According to DFT (PBEsol), Ag7Mg (space group Fmmm) has a lowest zone-center optical phonon frequency (negative if imaginary) of 71.93 cm⁻¹.
At the DFT (PBEsol) level, CuAuAgIn (space group Pmm2) shows a density of states within about 0.2 eV of the Fermi energy of 0.320 states/eV per atom.
According to GAM, Co4FeZr (space group F-43m) ((001) biaxial strain, ε = -3.6%) has a calculated E_gap of 0.00 eV.
At the TM level, CdSiS (space group P3m1) (remark: doubtful: it includes the strain energy of another functional's geometry) shows a ΔHf of -0.04 eV atom⁻¹.
At the SevenNet-0 (machine-learned potential) level, LaNPb (space group P4/nmm) shows a lowest zone-center optical phonon frequency (negative if imaginary) of 17.09 cm⁻¹.
According to hybrid DFT (HSE06), Ag2Au9Co (space group C2/m) has a calculated E_gap of 0.00 eV.
At the DFT (PBEsol) level, Lu2NbO7Ti (space group Cm) shows an atomic volume of 14.6 Å³ per atom.
According to MACE-MPA-0 (machine-learned potential), Cu2InU2 (space group P4/mbm) (remark: not the ground state) has a second-order elastic constant C11 of 56.66 GPa, a second-order elastic constant C12 of 133.2 GPa, a second-order elastic constant C13 of 58.01 GPa, a second-order elastic constant C33 of 150.0 GPa and a second-order elastic constant C44 of 47.23 GPa.
At the hybrid DFT (HSE06) level, Al5Sb3Se3 (space group Pmm2) (+2.4% uniaxial strain along [010], other dimensions held) shows an average nearest-neighbor distance ⟨dNN⟩ of 2.480 angstrom, a minimum first-shell coordination distance d_min of Se of 2.333 angstrom and a largest Se–ligand distance in the first coordination shell of 2.516 angstrom.
According to MACE-MPA-0 (machine-learned potential), FeIr4Mg3 (space group P4/mmm) has a ΔHf of -0.23 eV atom⁻¹.
At the DFT (r2SCAN) level, Al3As8Ga5 (space group R3m) (uniaxial ε_[11-20] = +1%, ε⊥ = 0) shows an average nearest-neighbor distance ⟨dNN⟩ of 2.459 angstrom, a minimum first-shell coordination distance d_min of As of 2.455 angstrom and a largest As–ligand distance in the first coordination shell of 2.471 angstrom.
According to DFT (r2SCAN), CdF6Sn (space group R-3) has a calculated minimum direct band gap of 4.809 eV.
At the DFT (r2SCAN) level, Ni2Se3 (space group R-3) ((0001) biaxial strain, ε = -0.5%) shows an atomic volume of 17.3 Å³ per atom.
According to MACE-MPA-0 (machine-learned potential), Cd5Hg3Se6Te2 (space group R3m) (+1.5% [1-100] uniaxial strain) has a strain energy Es of 0.849 meV/atom and a uniaxial stress (tension positive) of 0.571 GPa.
At the DFT (PBEsol) level, Ba2CN2H2 (space group P-3m1) shows an electron effective mass m* of 0.91 mₑ.
At the DFT (LDA) level, CrHf6Sn2 (space group P-62m) ((10-10) biaxial strain, ε = +3.6%) shows an atomic volume of 20.5 Å³ per atom.
According to TASK, Be3S3TeZn (space group Pm) has a directionally averaged hole effective mass (harmonic mean) of 0.362 mₑ and a median optical transition energy of 7.811 eV.
At the DFT (r2SCAN) level, Au2Co2HfTi3 (space group Cm) (under an applied pressure of 5 GPa) shows a density of states within about 0.4 eV of the Fermi energy of 0.750 states/eV per atom.
According to r²SCAN+SOC, CdK2SiTe4 (space group Fmm2) (remark: doubtful: it includes the strain energy of another functional's geometry) has an energy per atom referenced to the I-42m-ordered phase with 100% unlike pairs of 32.36 meV/atom.
At the LAK level, CdI2-type NiO2 (remark: doubtful) shows a directionally averaged hole effective mass (harmonic mean) of 3.720 mₑ.
According to MACE-MPA-0 (machine-learned potential), Al3BP3Sb (space group Amm2) has a θD^el of 440.1 K.
According to DFT (PBEsol), MgPb4SSe4 (space group I4/m) has a calculated E_gap of 0.65 eV.
At the r²SCAN+D3(BJ)-ATM level, C2CdN2Se2 (space group P2_1/c) shows a directionally averaged hole effective mass (harmonic mean) of 1.324 mₑ.
At the DFT (r2SCAN) level, NiAs-type NbS (-2.25% [11-20] uniaxial strain) shows an atomic volume of 15.5 Å³ per atom. In the lab, unstrained NbS (P63/mmc) shows a volume of 15.42 Å³/atom (diffraction).
According to DFT (PBEsol), AgCs2F6Sc (space group Fm-3m) has a calculated E_gap of 3.50 eV.
At the MACE-MPA-0 (machine-learned potential) level, Hf2O8TaZr (space group Pmm2) shows a lowest zone-center optical phonon frequency (negative if imaginary) of 25.45 cm⁻¹.
At the hybrid DFT (HSE06) level, Ca3HfO8Sr3 (space group C2/m) (-1% [001] uniaxial strain) shows a largest Hf–ligand distance in the first coordination shell of 2.119 angstrom and a mean strain normal to the load axis of 0.228 %.
At the DFT (PBEsol) level, Bi2O6Ra (space group P-31m) (remark: without LO-TO splitting) shows a highest-frequency Γ mode without LO–TO splitting of 552 cm⁻¹.
According to DFT (PBEsol), Au3C6LiNa2 (space group R32) has a ΔHf of 0.37 eV atom⁻¹.
At the vdW-DF2 level, S4SnZr (space group P-4m2) (-2% [001] uniaxial strain) shows a calculated minimum direct band gap of 0.979 eV.
At the PET-OMat-S (machine-learned potential) level, AlCuMoNi (space group P4mm) ((100) biaxial strain, ε = +2%) shows an atomic volume of 13.2 Å³ per atom.
At the DFT (LDA) level, 3R-Ta2CS2 (space group R-3m) (+2% biaxial strain in the (0001) plane) shows a density of states within about 0.2 eV of the Fermi energy of 0.296 states/eV per atom.